DFT results

formula, symmetry, system, functional, remark, result, measured
Zn₂Ca₃O₅, "R-3m, #166", -, r2SCAN, -, hole effective mass (harmonic mean over directions) 0.935 m_0, -
Na3Fe2ZnF9, P4/mmm, -, PBE+U, -, a-axis lattice constant 4.135 Å; c-axis lattice parameter 12.10 Å, -
TiNbHf₂O₈, "P-42m, #111", +1.5% (001) biaxial strain, PBEsol, "doubtful: the cells may be in different spin or electronic states, so their differences needn't come from the stated change", c-axis lattice parameter 4.901 Å; mass density 8.125 g/cm^3; average nearest-neighbor distance 1.960 Å; shortest Ti–neighbor distance in the first coordination shell 1.875 Å; maximum first-shell bond length around titanium 1.875 Å; out-of-plane strain normal to (001) -1.234 %, -
Sb₂Sn₂O₇, "Fd-3m, #227", -, r2SCAN, -, formation energy -1.50 eV/atom, -
Ru3Fe3S8, R-3m, -, PBEsol, -, magnetic moment per atom 0.35 μB/atom, -
ordered BaZr₀.₅Ti₀.₅O₃, "P4/mmm, #123", -1.5% [001] uniaxial strain, PET-OMat-S+D3(BJ) (machine-learned potential), -, atomic volume 13.8 Å3/atom, -
Au7Cu3, C2, -1.5% biaxial strain in the (100) plane, PBE, doubtful, elastic strain energy 1.867 meV per atom, -
Si₂GeO₆, "C2, #5", -, HSE06, -, calculated minimum direct energy gap 6.657 eV, -
PtIrMo₆, "Pm-3, #200", -, PBE, -, average DOS within approximately ±0.2 eV of the Fermi level 1.270 states/eV per atom; modulus of rigidity (Hill average) 91.26 GPa; Hill Young's modulus EH 246.4 GPa; elastic stiffness coefficient c11 492.2 GPa; elastic stiffness coefficient c12 164.2 GPa; elastic stiffness coefficient c44 60.32 GPa, -
manganese(IV) oxide, "Fd-3m, #227", -2.25% (001) biaxial strain, PBEsol, -, maximum local spin moment 2.795 μB; elastic strain energy 6.971 meV per atom; mean in-plane stress σ∥ (positive = tensile) -4.396 GPa, "unstrained MnO2 (rutile, P42/mnm): ordered moment 2.34 μB (for Mn, neutron scattering)"
PtSSe, -, "2D sheet, +0.8% equibiaxial in-plane strain", PBEsol, without LO-TO splitting, highest phonon wavenumber at q = 0 (without LO–TO splitting) 317 cm^-1, -
ordered Hf₀.₈Ti₀.₂N, "I4/mmm, #139", -0.5% (001) biaxial strain, LDA, -, average DOS within approximately ±0.2 eV of the Fermi level 0.339 states/eV per atom; elastic strain energy 1.089 meV per atom; mean in-plane stress σ∥ (positive = tensile) -3.660 GPa, -
Si2CGe, P-4m2, -1% biaxial strain in the (001) plane, GFN1-xTB (tight binding), -, average DOS within approximately ±0.2 eV of the Fermi level 0.122 states/eV per atom; elastic strain energy 2.251 meV per atom; mean in-plane stress σ∥ (positive = tensile) -2.092 GPa, -
PbSiC₂, "Pmm2, #25", under 2 GPa, revTPSS, -, calculated Eg 0.00 eV, -
Al₉NbTaTi, "Fmm2, #42", -, SevenNet-0 (machine-learned potential), without LO-TO splitting, highest phonon wavenumber at q = 0 (without LO–TO splitting) 330 cm^-1, -
ZnNaP, "P4/nmm, #129", -1.5% [001] uniaxial strain, PBEsol, -, softest optical mode frequency at q = 0 (negative if unstable) 108.3 cm^-1, -
trivanadium tetrasulfide, "C2/m, #12", ↑↓↑↓ spin stacking of (010) planes, PBE, -, mass density 4.280 g/cm^3; average nearest-neighbor distance 2.361 Å, -
ReMoS₂Se₂, -, "2D sheet, uniaxial ΔL/L0 = +4.5% along the in-plane direction orthogonal to a shortest lattice vector", PBEsol, -, lateral strain ε_lat (in-plane) -0.660 %, -
Bi₃Ag, "Cmmm, #65", -, PBEsol, -, average DOS within approximately ±0.2 eV of the Fermi level 0.525 states/eV per atom; average vF 8.112 10⁵ m/s, -
AlInO₃, "R32, #155", -, LDA, -, atomic volume 10.4 Å3/atom, -
InGaO₃, "C2/m, #12", under 2 GPa, PBEsol, -, a-axis lattice constant 11.18 Å; b-axis length 3.136 Å; c-axis lattice parameter 6.718 Å; mass density 6.756 g/cm^3; average nearest-neighbor distance 1.966 Å; shortest In–neighbor distance in the first coordination shell 2.059 Å, -
Al₃B₅N₈, "Amm2, #38", -, r2SCAN+rVV10, -, atomic volume 10.9 Å3/atom, -
ordered Ta₀.₅Nb₀.₅Re, "P2/m, #10", -, PBE, -, atomic volume 16.3 Å3/atom, -
In₂AgLiS₄, "I-4, #82", -, PET-OMAD-S (machine-learned potential), -, elastic stiffness coefficient c44 24.40 GPa, -